| formula | space group | functional | atomic volume [Å³/atom] | lab value |
|---|---|---|---|---|
| Au3Ba4Ge20 | Pm-3n, No. 223 | LDA | 22.5 | volume 23.32 Å³/atom (diffraction) |
| L12 LuPt3 | Pm-3m | PET-MAD (a learned potential that was trained on r2SCAN), at its own relaxed structure and not DFT's | 16.7 | volume 16.33 Å³/atom (diffraction) |